DFT results

CoFe3 (space group P4/mmm, no. 123), (211) surface plane; r2SCAN; WF 4.34 eV
SnAgLa3Se7 (space group P63, no. 173); r²SCAN's bands fitted to HSE06's (with spin-orbit coupling); band gap used in the calculation (HSE06 with spin-orbit coupling) 2.11 eV
Cu2ZnO4 (space group I41/amd); r²SCAN+U; shear modulus μ 40 GPa; elastic modulus 106 GPa
CoLaN3 (space group P21/c, no. 14); HSE06; calculated minimum direct band gap 0.59 eV
NdBrF2 (space group P21/m, no. 11), gap: G0W0; G0W0 from r²SCAN (remark: 4f levels left out); calculated minimum direct G0W0 band gap without excitonic effects 7.48 eV
cotunnite-type CaH2, (102) surface plane; r²SCAN+rVV10; surface energy 0.70 J m⁻²
NiFe2B (space group Pnma, no. 62); r2SCAN; heat of formation -0.15 eV/atom
LiGe2N3 (space group Cmc21), (110) surface; r2SCAN; VBM depth below vacuum 5.88 eV
ScTe (space group P63/mmc, no. 194); phonons alone in r²SCAN, at 300 K; electronic mean free path ℓ at T = 300 K calculated with r²SCAN 4.2 nm
TlHClF (space group Ima2, no. 46); the Bethe-Salpeter equation for an X-ray absorption spectrum (on r²SCAN's bands); BSE absorption cross-section at the first Cl K-edge peak 0.20 Mb
BiCu2Y5 (space group I4/mcm, no. 140); r2SCAN; incompressibility 61 GPa
In5AgTe8 (space group P-42m, no. 111), gap: HSE06, wavelength: 589, thickness: 500; r²SCAN+rVV10 with independent particles and HSE06's gap; polarization anisotropy of the absorption onset 0.30 eV; α(589 nm) 9.84 per μm; theoretical maximum solar cell efficiency for a film 500 nm thick 29.7 %; electronic contribution to the relative permittivity at the independent-particle level 9.13
Dy2O2Te (space group I4/mmm); HSE06; volume per atom 19.0 Å^3/atom; vs experiment: volume = 19.09 Å³/atom (diffraction)
Cd3Ti4 (space group I4/mmm, no. 139); r2SCAN; volume per atom 18.5 Å^3/atom
orthorhombic CaTiO3 (space group Pnma); PBEsol, harmonic; lowest non-acoustic phonon frequency at Γ using the PBEsol functional (negative values denote imaginary modes) 33 1/cm; PBEsol wavenumber of the highest mode at q = 0 with no LO-TO correction 798 1/cm; lowest cell-doubling zone-boundary phonon frequency from PBEsol (imaginary frequencies given as negative) 62 1/cm; most negative phonon frequency (PBEsol, 0 if no imaginary modes) 0 1/cm; highest phonon frequency calculated with PBEsol 798 1/cm; PBEsol mean phonon frequency ⟨ω⟩ 338 1/cm
Ca2PN3 (space group Cmce, no. 64); r²SCAN+U+rVV10; shear modulus μ 78 GPa; elastic modulus 196 GPa